1. RuZr₂ in P4/mmm: DFT-r2SCAN average volume per atom 19.1 Å³/atom
2. CdAsP in I2₁2₁2₁: HSEsol average volume per atom 23.0 Å³/atom
3. ZnCu₂SiTe₄ in I4̄2m: NEVPT2 E(⁴T_1(F)) of Co²⁺ 0.813 eV, Co²⁺ ⁴T_1(P) band position 2.33 eV
4. Sb₄AsTe₇ in P3̄m1, V_Te[0] center, μ_Te at the Te-rich limit: r2SCAN+rVV10 formation enthalpy 0.47 eV
5. ordered Ga₀.₂Al₀.₈Sb in Imm2: DFT-r2SCAN rigidity modulus 33 GPa, Young modulus 83 GPa
6. MgBeSe2 in I-42d: DFT-HSE06 calculated band gap 3.65 eV
7. Ca₄GeN₄ in P2₁/c, Oᵢ center: the study of a defect (r2SCAN, against HSE06's band edges) mid-gap defect formation energy in the most favourable chemical-potential limit 3.11 eV, ΔEf of the interstitial (EF at mid-gap, μ of the pure element) -2.33 eV
8. wurtzite gallium nitride in P6₃mc: DFT-r2SCAN density 6.12 g/cc, formation energy ΔEcp relative to the most competing phases -623 meV atom⁻¹ [measured: density 6.1 g/cm³ (hexagonal, 293 K)]
9. zinc-blende cadmium selenide: DFT-PBEsol rigidity modulus 15 GPa, Young modulus 42 GPa [measured: CdSe (F-43m): Young's modulus 53 GPa (film, on GaSb (211)B substrate, nanoindentation); CdSe (P63mc): shear modulus 15.29 GPa (polycrystal, 295 K, from pulse-echo speeds of sound)]
10. HfZn in Pm-3m, (221) surface: DFT-r2SCAN work function φ 3.99 eV
11. thiogallate-type cadmium thioaluminate: DFT-HSE06 average volume per atom 22.9 Å³/atom [measured: volume 22.82 Å³/atom (diffraction)]
12. WCo7 in P-6m2: DFT-r2SCAN calculated band gap 0.00 eV
13. Bi₂CoDy₅ in Pnma: r2SCAN+rVV10 (remark: 4f moments left out; the magnetic order is undecided) largest site-resolved magnetic moment 0.75 μ_B, magnetisation μ0M 0.01 T, unsigned degree of spin polarisation at EF 37 %, energy of the lowest non-ferromagnetic order relative to the ferromagnetic state 2 meV per magnetic atom
14. ordered Cd₀.₂₅Zn₀.₇₅Se in P4̄3m: DFT-HSE06 calculated Eg (direct) 2.05 eV, bandgap calculated with spin–orbit coupling (SOC) 1.91 eV, density 5.29 g/cc, formation energy ΔEcp relative to the most competing phases 13 meV atom⁻¹ [measured: Cd0.25Zn0.75Se (alloy, F-43m): band gap 2.46 eV (film, 15 K, photoluminescence)]
15. AlCoFe₁₄ in Cmmm: DFT-r2SCAN (remark: 40% if the elements aren't told apart) fraction of the Wulff shape covered by the predominant {hkl} family 26 %
16. rock-salt hafnium nitride: r2SCAN+rVV10 average volume per atom 11.5 Å³/atom [measured: volume 11.53 Å³/atom (diffraction)]
17. GaAsSe₃ in Cmc2₁: rev-vdW-DF2 average volume per atom 24.8 Å³/atom
18. TiVC in I-42d, (100) surface: DFT-PBEsol E_surf 2.94 J/m^2
19. Bi₂LaO₄I in P4/mmm: DFT-r2SCAN density 7.89 g/cc, formation energy ΔEcp relative to the most competing phases -55 meV atom⁻¹, cohesive energy 4.69 eV/atom
20. SnCsTeSe₂ in P1̄, V_Se[0] center, μ_Se at the Se-rich limit: r2SCAN+rVV10 formation enthalpy 0.96 eV
21. GaTi₃C in Cmcm: DFT-r2SCAN bulk modulus B 157 GPa
22. ordered Ga₀.₇₅Al₀.₂₅N in Pm, Mg_Al center: r2SCAN, against HSE06's band edges acceptor level above the VBM 0.51 eV, trap depth of the deepest defect level, relative to the nearest band edge 0.51 eV
23. Ag2SiTe2Se in Imm2, (100) surface: DFT-r2SCAN meta-GGA (r2SCAN) adsorption energy for *O 0.335 eV, OOH adsorption energy using the regularized-restored SCAN (r²SCAN) functional 2.45 eV, r2SCAN adsorption energy of O relative to that of OOH -2.11 eV
24. Sn₂MgCa₃O₈ in C2/c: DFT-r2SCAN calculated band gap 2.55 eV